Simulation summary

We ran DFT-PBE on face-centered cubic Pt and found that its volume per atom is 15.6 Å³/atom. In the lab, it shows a volume of 15.08 Å³/atom (diffraction).
We ran PW91 on trigonal ordered NiCuAl0.5In0.5 (space group P3m1) (2/2 superlattice) and found that its volume per atom is 14.1 Å³/atom.
When a sheet of InGaSe2 (two layers, turned 180°, Se over Se) is calculated with PBE+D3(BJ), the calculated Eg^dir is 1.243 eV.
We ran DFT-PBE on rutile VO2 and found that its DOS near EF (about ±0.4 eV) is 0.523 states/eV per atom, its near-EF spin polarization is 78.76 % and its highest spin moment of any atom is 0.910 μ_B.
When a two-dimensional structure of BiSbSe3 (2L, θ = 180°, Se atop Sb) is calculated with HSE06+D3(BJ) (remark: doubtful), the electron affinity χ is 4.83 eV.
When tetragonal ordered ScTa0.5Nb0.5Ru2 (space group P4/mmm) (1/1 superlattice) is calculated with DFT-PBEsol, the DOS near EF (about ±0.4 eV) is 0.260 states/eV per atom, the shear modulus (VRH average) is 104.1 GPa, the polycrystalline Young's modulus (Hill) is 269.6 GPa, the Voigt-Reuss-Hill Poisson ratio ν_VRH is 0.295, the longitudinal acoustic velocity (polycrystalline average) is 5.905 km s⁻¹ and the vt (polycrystal) is 3.186 km s⁻¹.
When Sc2TaNbO8 (space group Cmmm) (2 + 2 superlattice) is calculated with RPBE, the calculated band gap Eg is 2.26 eV.
When orthorhombic ordered Mg0.25Cd0.25Zn0.5S0.75Te0.25 (space group Pmm2) (1/1 superlattice) is calculated with DFT-PBE, the E_form is -0.80 eV atom⁻¹.